W2S3Se, sheet, +1% uniaxial strain along a shortest lattice vector by GGA-PBE (remark: doubtful) → ionization potential 5.36 eV
famatinite (Cu₃SbS₄), +2% biaxial strain in the (001) plane by PET-OMAD-S (machine-learned potential) → energy relative to the unstrained cell 2.775 meV/atom, mean in-plane stress, positive in tension 1.227 GPa
ScAlO3 [R3] by GGA-PBE (remark: doubtful) → mean electron effective mass 2.30 electron masses
manganese distannide (MnSn₂) [I4/mcm, No. 140], -2.25% biaxial strain in the (100) plane, other dimensions held by LDA (VWN) → net magnetic moment 0.59 μB per atom
cubic lead titanate [Pm3̄m, No. 221], at 8 GPa by GGA-PBEsol → volume 11.6 Å³ per atom [observed: PbTiO3 (P4mm) at ambient pressure: volume = 12.67 Å³/atom (158 K, diffraction)]
cinnabar-type mercury selenide by GGA-PBEsol → volume 25.2 Å³ per atom [observed: HgSe (F-43m): volume = 27.98 Å³/atom (diffraction)]
B1 potassium chloride by DFT-LDA → bulk modulus 25 GPa [observed: bulk modulus = 17.4 GPa (rocksalt, 293 K)]
tetragonal zinc phosphide, -0.8% biaxial strain in the (001) plane by PET-OMAD-S (machine-learned potential) → volume 17.8 Å³ per atom [observed: unstrained Zn3P2 (P42/nmc): volume = 18.59 Å³/atom (diffraction)]
B4 Co1 Fe1 Ni2 [Pmm2, No. 25], Pmm2 order with 40% unlike pairs by DFT-LDA → net magnetic moment 0.16 μB per atom
lanthanum scandate (LaScO₃) [P3m1, No. 156] by DFT-LDA → calculated band gap 3.46 eV [observed: LaScO3 (Pnma): band gap = 6.0 eV (onset of optical conductivity)]
Mn2CoFe [P4/mmm] by GGA-PBEsol (remark: without LO-TO splitting) → highest zone-center phonon frequency 310 cm⁻¹
Mg3 O4 Zn1 [P4/mmm, No. 123] by GGA-PBE → energy relative to the R-3m structure -1.29 meV/atom
HZO (HfZrO₄) [Cmmm, No. 65], -1.5% biaxial strain in the (001) plane by GGA-PBEsol → energy relative to the unstrained cell 6.821 meV/atom, mean in-plane stress, positive in tension -5.604 GPa
C1 Ge2 Nb1 Si2 [P3m1, No. 156] by GGA-PBEsol → density 5.493 g/cm³, mean distance to the nearest neighbour 2.189 Å, lattice constant a 3.084 Å, lattice constant c 11.24 Å, mean distance from the Nb site to its 10 nearest neighbours 2.911 Å
alpha-VSO5 [P4/n], no spin by GGA-PBEsol → volume 11.5 Å³ per atom [observed: VSO5 (P4/n): volume = 11.48 Å³/atom (diffraction)]
Co [Fm-3m] by DFT-LDA → net magnetic moment 1.54 μB per atom [observed: saturation moment per atom = 1.7 μB (fcc, bulk phase value)]